Q: What does HSE06+D3(BJ) give for NbS2 (R-3m) (at 0.5 GPa)?
A: The average volume per atom is 18 A^3/atom.

Task: estimate the BEEF-vdW result for ZrPtSn (F4̄3m) (+1.5% strain applied along the [001] axis).
Answer: average volume per atom 22 A^3/atom

Q: What does PET-OMAD-S (machine-learned potential) give for Sc6AlGaSi4 (C2/m) (+0.8% biaxial strain in the (001) plane)?
A: The average volume per atom is 19 A^3/atom.

Q: What does r2SCAN+D3(BJ)-ATM give for Cu₂AgZn (P4/mmm)?
A: The average volume per atom is 13 A^3/atom.

Q: What does DFT (r2SCAN) give for Sc₂RuNi (Fm3̄m)?
A: The average volume per atom is 16 A^3/atom.

Task: estimate the DFT (PBEsol) result for MnZn3Te4 (P-42m).
Answer: average volume per atom 28 A^3/atom

Task: estimate the DFT (LDA) result for CsHBrI (Pm).
Answer: average volume per atom 37 A^3/atom

Task: estimate the PET-OMat-S (machine-learned potential) result for BaLaNO (R3m).
Answer: average volume per atom 20 A^3/atom

Q: What does DFT (r2SCAN) give for NaInS₂ (R3m)?
A: The average volume per atom is 21 A^3/atom.
In the lab, NaInS2 (R-3m) shows a volume of 20.76 Å³/atom (diffraction).

Q: What does PBEsol+D3(BJ) give for anti-K2NiF4-type Ca₄Bi₂O?
A: The average volume per atom is 25 A^3/atom.

Q: What does PET-OMAD-S (machine-learned potential) give for RbYS₂ (R3̄m) (P = 0.5 GPa)?
A: The average volume per atom is 26 A^3/atom.
As measured, RbYS2 (R-3m) at ambient pressure has a volume of 26.95 Å³/atom (302 K, diffraction).

Task: estimate the DFT (PBEsol) result for Ru₂Cu₂Co (Immm).
Answer: average volume per atom 12 A^3/atom

Task: estimate the DFT (r2SCAN) result for CrB-type ScSi (Cmcm) (-3% strain applied along the [010] axis).
Answer: average volume per atom 18 A^3/atom

Q: What does DFT (PBEsol) give for infinite-layer SrCuO₂ (+2.4% strain applied along the [110] axis)?
A: The average volume per atom is 13 A^3/atom.

Q: What does DFT (PBEsol) give for Li₂BaCaAs₂ (P3̄m1)?
A: The average volume per atom is 23 A^3/atom.

Q: What does DFT (PBEsol) give for 2H-BaNiO₃?
A: The average volume per atom is 13 A^3/atom.
When it is measured, the volume is 13.20 Å³/atom (diffraction).

Task: estimate the DFT (PBEsol) result for Be₂CuGaS₄ (I4̄2m).
Answer: average volume per atom 16 A^3/atom

Q: What does hybrid DFT (HSE06) give for stannite Cu₂CdSnS₄ (+1.2% strain applied along the [001] axis)?
A: The average volume per atom is 22 A^3/atom.

Task: estimate the DFT (PBEsol) result for In₂TeSeH₂ (P6̄m2).
Answer: average volume per atom 18 A^3/atom

Q: What does WC give for Li3N (Pm-3m) (+1% uniaxial strain along [001])?
A: The average volume per atom is 15 A^3/atom.
In the lab, unstrained Li3N (P6/mmm) shows a volume of 11.36 Å³/atom (diffraction).

Q: What does HSE06+D3(BJ) give for BiScSb₂S₆ (R3m)?
A: The average volume per atom is 23 A^3/atom.

Q: What does DFT (PBEsol) give for Ti₂VRh (P4/mmm)?
A: The average volume per atom is 14 A^3/atom.

Task: estimate the LAK result for anti-CdI2-type Ti₂O (P3̄m1).
Answer: average volume per atom 13 A^3/atom

Task: estimate the DFT (r2SCAN) result for RaMgAsH (P3m1).
Answer: average volume per atom 24 A^3/atom

Task: estimate the hybrid DFT (HSE06) result for Cd3Zn2Se3STe (Cm).
Answer: average volume per atom 27 A^3/atom

Task: estimate the r2SCAN+SOC result for AgCuHgSiS₄ (I4̄).
Answer: average volume per atom 21 A^3/atom

Q: What does DFT (r2SCAN) give for CoAsS (P2₁3)?
A: The average volume per atom is 14 A^3/atom.
Experiment gives CoAsS (Pca21) a volume of 14.51 Å³/atom (diffraction).

Task: estimate the PET-MAD-S 1.6+D3(BJ) (machine-learned potential) result for PoS2 (P-1).
Answer: average volume per atom 27 A^3/atom

Task: estimate the r2SCAN+D3(BJ)-ATM result for TaPt₂Se₂S₃Te (Cm).
Answer: average volume per atom 22 A^3/atom

Task: estimate the PET-OMat-S (machine-learned potential) result for SrPtZnAl₂ (I4mm).
Answer: average volume per atom 21 A^3/atom

Task: estimate the DFT (PBEsol) result for chalcopyrite AgAlSe₂.
Answer: average volume per atom 24 A^3/atom
Measurements on AgAlSe2 (I-42d) find a volume of 23.83 Å³/atom (diffraction).

Task: estimate the DFT (LDA) result for rock salt ZnSe ((001) in-plane biaxial strain of +1%).
Answer: average volume per atom 18 A^3/atom
In experiments on unstrained ZnSe (F-43m), the volume is 22.76 Å³/atom (diffraction).